Simulation summary

r²SCAN predicts that NbMo3S7Se in P3m1, No. 156 has an electronic DOS in a window of about ±0.4 eV centered on the Fermi energy of 0.189 states/eV per atom. MEAM (force field) predicts that fluorite-type PtAl2 in Fm-3m (+1% biaxial strain in the (001) plane) has an atomic volume of 17.5 Å³/atom. When unstrained PtAl2 (Fm-3m) is measured, the volume is 17.20 Å³/atom (diffraction).